Simulation summary

K$_{4}$CdSb$_{2}$ (space group R-3m); HSE; computed band gap 1.41 eV
NaSn$_{2}$Br$_{5}$ (space group P2$_{1}$/m); HSE; computed band gap 3.04 eV
MgIn$_{2}$Se$_{4}$ (magnesium indium selenide) (space group Imma); DD-RSH-CAM with spin-orbit coupling; computed band gap 1.16 eV
AgReO$_{4}$ (silver(I) perrhenate) (space group I4$_{1}$/a); DD-r2SCANH with spin-orbit coupling; computed band gap 4.04 eV
IrSbS (space group Pmn2$_{1}$); HSE; computed band gap 1.25 eV
CsGe2SiP3 (space group Pmc21); HSE; computed band gap 2.19 eV
SnSbSF$_{3}$ (space group P1); r²SCAN; computed band gap 2.85 eV
Rb2MgGeCl6 (space group Pmc21, No. 26); HSE; computed band gap 3.47 eV
BaTiO3 (space group I4cm); r²SCAN; computed band gap 2.40 eV [measured: BaTiO3 (perovskite, P4mm): band gap = 3.3 eV (approximate)]
scheelite-type erbium orthoniobate; HSE (remark: 4f levels left out); computed band gap 5.53 eV
LaBO3 (space group Pnma); HSE; computed band gap 6.74 eV
ordered GaPSe$_{0.75}$S$_{3.25}$ (space group P1); HSE06+D3; computed band gap 2.95 eV
ThIrSb (space group P6$_{3}$mc); HSE; computed band gap 0.00 eV
Rb2MgCl4 (space group I4/mmm); DD-r2SCANH with spin-orbit coupling; computed band gap 8.55 eV
MgAlSiN3 (space group Cc); HSE; computed band gap 5.50 eV
Na$_{6}$(CN$_{2}$)$_{2}$ClF (space group P-3m1); HSE; computed band gap 3.79 eV
scheelite-type cerium(IV) germanate; HSE; computed band gap 3.30 eV
HgHSO$_{4}$ (space group P-1); HSE06+D3; computed band gap 4.73 eV
CsBO$_{2}$ (caesium metaborate) (space group R-3c); HSE; computed band gap 5.63 eV
AsOBr (space group C2); HSE; computed band gap 3.67 eV
NaTl$_{2}$ScCl$_{6}$ (space group Fm-3m); HSE; computed band gap 5.34 eV
Nb2TcOs (space group Fm-3m); r²SCAN; computed band gap 0.00 eV
Au$_{2}$CdIn$_{2}$ (space group P6$_{3}$/mmc); r²SCAN; computed band gap 0.00 eV
LiMg$_{2}$Ga (space group Fm-3m); r²SCAN; computed band gap 0.00 eV
ZnCN$_{2}$ (zinc carbodiimide) (space group R3m); GW (G0W0 from r2SCAN); computed band gap 4.87 eV [measured: ZnCN2 (I-42d): band gap = 4.32 eV (indirect gap)]
Ga6Ge2SiS3 (space group I-42d); r²SCAN; computed band gap 1.42 eV
YZnSbTe (space group R3m); HSE; computed band gap 0.32 eV
ZrNb$_{3}$C$_{4}$ (space group Pm-3m); r²SCAN; computed band gap 0.00 eV
orthorhombic SnCl2 (space group Pnma); HSE; computed band gap 3.70 eV [measured: band gap = 3.9 eV (300 K, diffuse reflectance)]
BiNbO$_{4}$ (bismuth orthoniobate) (space group P2/c); HSE; computed band gap 3.33 eV [measured: BiNbO4 (phase not stated): band gap = 2.6 eV]
CuAlSi$_{2}$P$_{4}$ (space group I-4); HSE; computed band gap 1.63 eV
Mg2SnSe4 (space group Pnma); r2SCAN+rVV10; computed band gap 1.86 eV